Calculated properties

Q: What does DFT-PBE give for ordered Na0.5Li0.5Cl [P4/mmm] ((001) plane strained biaxially by -3%)?
A: The mean atomic volume is 19.5 A^3/atom.

Q: What does PET-OMat-S (machine-learned potential) give for Cd5S2Se2Te [I-4m2] (uniaxial strain ∥ [001]: -3%)?
A: The mean atomic volume is 29.3 A^3/atom.

In the lab, unstrained SnCu2S3 (Cc) shows a volume of 20.11 Å³/atom (diffraction).
Q: What does DFT-PBEsol give for SnCu2S3 [Cc] ((001) plane strained biaxially by -1%)?
A: The mean atomic volume is 19.4 A^3/atom.

Q: What does SevenNet-0 (machine-learned potential) give for SnGeSi4N8 [Pm] (uniaxial strain ∥ [001]: -1.5%)?
A: The mean atomic volume is 11.8 A^3/atom.

When Bi (R-3m) is measured, the volume is 35.07 Å³/atom (78 K, diffraction).
Task: estimate the DFT (LDA) result for rhombohedral Bi [R-3m].
Answer: mean atomic volume 33.4 A^3/atom

Task: estimate the PBE+D3 result for cubic LaH3.
Answer: mean atomic volume 10.5 A^3/atom

Task: estimate the PET-OMat-S (machine-learned potential) result for In8TeSeS6 [Cm] ((010) plane strained biaxially by -0.5%).
Answer: mean atomic volume 28.0 A^3/atom

Q: What does DFT-PBEsol give for Pb2ZrTiO6 [I4/m] (-1.2% biaxial strain in the (001) plane)?
A: The mean atomic volume is 12.8 A^3/atom.

Q: What does r2SCAN+rVV10 give for SnZrSSe3 [P3m1]?
A: The mean atomic volume is 25.3 A^3/atom.

Q: What does DFT-PBEsol give for Cd6S2Se3Te [P31m]?
A: The mean atomic volume is 27.9 A^3/atom.

Task: estimate the DFT-PBE result for HgBaBi [P-6m2].
Answer: mean atomic volume 36.4 A^3/atom

Measurements on SrFCl (P4/nmm) find a volume of 19.74 Å³/atom (diffraction).
Task: estimate the DFT-PBE result for matlockite-type SrFCl [P4/nmm].
Answer: mean atomic volume 20.6 A^3/atom

Q: What does rigid-ion Morse (force field) give for MgZn3O4 [Pmm2]?
A: The mean atomic volume is 11.8 A^3/atom.

Task: estimate the PET-OMAD-S (machine-learned potential) result for Sr4In2PN [Amm2] (+1% uniaxial strain along [100]).
Answer: mean atomic volume 29.1 A^3/atom

Measurements on PtTi (Pm-3m) find a volume of 16.26 Å³/atom (diffraction).
Q: What does TPSS give for B2 PtTi [Pm-3m]?
A: The mean atomic volume is 15.8 A^3/atom.

Q: What does DFT-PBE give for In2Mg2O5 [P63/mmc] ((11-20) plane strained biaxially by +1%)?
A: The mean atomic volume is 13.5 A^3/atom.